Within PET-OMAD-S+D3(BJ) (machine-learned potential), Al5P4As (space group R3m, rhombohedral) (remark: without LO-TO splitting) is found to have an ω_max(Γ) of 473 1/cm.

Sn2GeSi (space group R3m, rhombohedral) was studied in MACE-MPA-0 (machine-learned potential), where its bulk modulus equals 62 GPa.

Within DFT (LDA), Cu2GaAlO4 (space group P-3m1, trigonal) is found to have a theoretical bandgap of 1.39 eV. Experiment gives CuAl0.5Ga0.5O2 (alloy, R-3m) a band gap of 2.84 eV (optical absorption).

TiPdSi2 (space group P2_1/m, monoclinic) was studied in DFT (r2SCAN), where its V/N equals 15.0 Å³/atom.

Within revPBE, a neutral V_As center (site 2 of 2) in CoAs2 (space group P-1, triclinic) (36-atom supercell) (remark: doubtful: the moment doesn't fit the electron count, so bands are partly filled on this k-mesh) is found to have a M_tot per cell of 0.625 Bohr magnetons and a maximum spin magnetic moment on a single atom of 0.322 Bohr magnetons.

Within HSEsol, the (001) surface of MgO (space group Fm-3m) (12.7 Å film) is found to have a theoretical bandgap of 5.01 eV. In experiments on bulk MgO (Fm-3m), the band gap is 7.77 eV.

The (100) surface of RhCuAl4 (space group I422) (5.9 Å film) was studied in DFT (PBEsol) (remark: doubtful: it includes the strain energy of another functional's geometry), where its surface energy equals 1.90 J m⁻².

Within WC, a (101) slab of CuO (space group P4_2/mmc, tetragonal) (5.1 Å thin film) is found to have a surface energy of 0.84 J m⁻².

A Ga_Al center in B20 PtAl (space group P2_13, cubic) (x_Ga = 12.5%) was studied in DFT (PBE), where its N(E) within ~0.4 eV of E_F equals 0.185 states/eV per atom.

Within PET-OMat-S (machine-learned potential), a neutral V_In center (site 2 of 5) in In5GaN6 (space group P3m1, trigonal) (supercell size: 36 atoms, reference: pure elements) is found to have a formation energy of 5.91 eV.

A (11-20) slab of Hg2Zn3S5 (space group R3m, rhombohedral) (3.9 Å thin film) was studied in DFT (PBEsol), where its surface energy equals 0.27 J m⁻².

Within DFT (PBEsol), Sn substituting for Pd in L12 ScPd3 (space group Pm-3m) (1 in 24) (remark: doubtful) is found to have a substitutional energy of -1.26 eV.

A (110) slab of Li4C2PN3 (space group Amm2, orthorhombic) (8.0 Å thin film) was studied in DFT (PBEsol), where its ionisation energy equals 4.92 eV.

Within PBEsol+D3(BJ), a neutral V_Al center (site 1 of 6) in Al6PAs5 (space group P3m1, trigonal) (36-atom supercell) is found to have a theoretical largest gap near E_F of 0.634 eV and a theoretical highest occupied to lowest unoccupied eigenvalue gap of 0.000 eV.

Within DFT (r2SCAN), a P_C center (7-fold site) in Cr3C2 (space group Pnma, orthorhombic) (x_P = 12.5%) is found to have a N(E) within ~0.4 eV of E_F of 0.740 states/eV per atom.

A (100) slab of InGaP2 (space group Pmn2_1, orthorhombic) (4.0 Å thin film) was studied in DFT (PBE), where its ionisation energy equals 5.70 eV.

WN (space group P63mc) was studied in PET-MAD-S 1.6 (machine-learned potential), where its V/N equals 11.8 Å³/atom. In experiments on WN (P-6m2), the volume is 10.23 Å³/atom (diffraction).

A (11-20) slab of W6Mo (space group R-3, rhombohedral) (17.9 Å thin film) was studied in PW91, where its vacuum work function equals 4.04 eV.

Within PBE+D4, a (010) slab of Ga3AlSb4 (space group Cm, monoclinic) (8.7 Å thin film) is found to have a CBM depth below vacuum of 3.95 eV.

Ta4Cr3WN8 (space group P-6m2, hexagonal) was studied in PET-OMat-S (machine-learned potential), where its modulus of rigidity (Hill average) equals 164.2 GPa, its E_VRH equals 410.5 GPa, its C11 equals 512.3 GPa, its C12 equals 170.1 GPa, its C13 equals 110.7 GPa and its C33 equals 663.0 GPa.

Within HSEsol, a sheet of Sn2Pt2S4TeSe3 (remark: doubtful) is found to have a CBM depth below vacuum of 4.68 eV.

A (010) slab of Ga2InP2As (space group Imm2, orthorhombic) (18.0 Å thin film) was studied in DFT (PBEsol), where its CBM depth below vacuum equals 4.47 eV.

Within DFT (PBEsol), a (001) slab of KSbS2 (space group C2/c, monoclinic) (11.7 Å thin film) is found to have a surface energy of 0.19 J m⁻².

Within WC, a (100) slab of CuSeS (space group Pca2_1, orthorhombic) (9.0 Å thin film) (remark: doubtful: it includes the strain energy of another functional's geometry) is found to have a surface energy of 0.41 J m⁻².